* VNbCN in P3m1, #156: PBE N(E) within ~0.2 eV of EF 0.673 states/eV per atom, average Fermi velocity 2.720 10⁵ m/s
* CsTlCl3 in Fm-3m, #225, -2% biaxial strain in the (001) plane: r²SCAN theoretical lowest direct band-gap energy E_dir 1.659 eV
* ilmenite CoMnO3: LDA magnetic moment per atom 0.00 μB/atom; vs measured: saturation moment per atom 0.144 μB (ilmenite, extrapolated to 0 K and infinite field)
* MgZnO2 in R3m, #160: GW (G0W0@PBE) theoretical lowest direct band-gap energy E_dir 3.369 eV; vs measured: MgZnO2 (alloy, P63mc): band gap 4.5 eV (film)
* FePt2Ni in P3m1, #156: LDA (remark: doubtful: it includes the strain energy of another functional's geometry) E_form 0.02 eV/atom
* Ba2RuTaO6 in P4/mmm, #123, +2% biaxial strain in the (001) plane: PBE magnetic moment per atom 0.12 μB/atom
* VPt2Se4Te2 in P-3m1, #164, -1% biaxial strain in the (0001) plane: PBE+D3(BJ) magnetic moment per atom 0.16 μB/atom
* Pb2ZrTiO6 in Pmm2, #25: PET-OMAD-S+D3(BJ) (machine-learned potential) average volume per atom 13.2 Å^3/atom
* MoVN2 in P4/mmm, #123: PBEsol (remark: without LO-TO splitting) top zone-centre optical mode 485 cm-1
* Cs2AgSbCl6 double perovskite in Fm-3m, #225, +2% biaxial strain in the (110) plane: PBEsol theoretical density 3.911 g/cm^3, average nearest-neighbour interatomic distance 2.848 Å, shortest Cs nearest-neighbour distance 3.661 Å, longest center-to-vertex distance in the Cs coordination polyhedron 3.810 Å, lattice strain perpendicular to the (110) planes -2.010 %
* SnGe2SiO8 in P3, #143: PBEsol effective mass of electrons 0.52 m_0
* Fe2SbTe in P-6m2, #187: PBEsol magnetic moment per atom 0.58 μB/atom
* BaPbZr2O6 in I-42m: PBEsol (remark: doubtful) effective mass of electrons 0.48 m_0
* Hg2P3Cl in C2/c, #15, +1.6% uniaxial strain along [100], other dimensions held: PET-OMAD-S (machine-learned potential) strain energy Es 1.518 meV per atom, σ (uniaxial, tension positive) 1.402 GPa
* Na2CaNI in P4/mmm, -3% uniaxial strain along [100]: PBEsol theoretical Eg 0.00 eV
* cubic CdS in F-43m, #216, +0.75% biaxial strain in the (110) plane: PBEsol lowest optical phonon frequency at Γ (imaginary shown as negative) 230.7 cm-1
* CaReSbBi in I4/mmm: PBE N(E) within ~0.2 eV of EF 0.692 states/eV per atom
* P4S3Se3 in Cm, #8, +2.4% biaxial strain in the (001) plane, other dimensions held: PBE+D3(BJ) N(E) within ~0.2 eV of EF 0.132 states/eV per atom, strain energy Es 5.780 meV per atom, mean biaxial stress (tension positive) 2.087 GPa
* WMo2Si6 in C222: SCAN (remark: doubtful: the gap is so narrow that the bands may be crossed or inverted) theoretical lowest direct band-gap energy E_dir 0.747 eV
* HfWTi2O8 in Cmmm, #65: r²SCAN average volume per atom 11.2 Å^3/atom
* KTaO3 in Pm-3m, +2% biaxial strain in the (001) plane, other dimensions held: SevenNet-l3i5 (machine-learned potential) (remark: without LO-TO splitting) top zone-centre optical mode 495 cm-1; vs measured: unstrained KTaO3 (cubic perovskite, Pm-3m): highest zone-centre phonon 838 cm⁻¹ (295 K, infrared reflectance)
* Hf3Si3N8 in R3: PBE low-frequency dielectric constant 20.7
* CuInSSe in I212121, #24, -1.5% biaxial strain in the (001) plane: MACE-MPA-0 (machine-learned potential) average volume per atom 23.4 Å^3/atom
* hexagonal ReB2: PET-OMAD-S (machine-learned potential) average volume per atom 9.0 Å^3/atom; vs measured: volume 9.08 Å³/atom (diffraction)
* Mo2CuNiAl8 in P4/mmm, #123, -2.4% biaxial strain in the (100) plane: r²SCAN N(E) within ~0.4 eV of EF 0.190 states/eV per atom, strain energy Es 13.79 meV per atom, mean biaxial stress (tension positive) -5.453 GPa
* ScIn2AlO6 in P-6m2, #187: PBE E_form -2.34 eV/atom
* TiVO4 in I-4m2, +2% biaxial strain in the (110) plane, other dimensions held: SevenNet-l3i5 (machine-learned potential) strain energy Es 8.832 meV per atom, mean biaxial stress (tension positive) 5.942 GPa
* Ga3Pb2S2 in R-3m: LDA (remark: without LO-TO splitting) top zone-centre optical mode 207 cm-1
* Na2HfMoO6 in R3, #146: PBE theoretical lowest direct band-gap energy E_dir 1.897 eV
* Sc5AlN6 in P-6m2, #187: PET-OMAD-S (machine-learned potential) average volume per atom 12.6 Å^3/atom
* KLiO2 in P63/mmc, #194: MACE-MPA-0+D3(BJ) (machine-learned potential) average volume per atom 13.2 Å^3/atom
* SnGe in F-43m, #216: r²SCAN bulk modulus B 55 GPa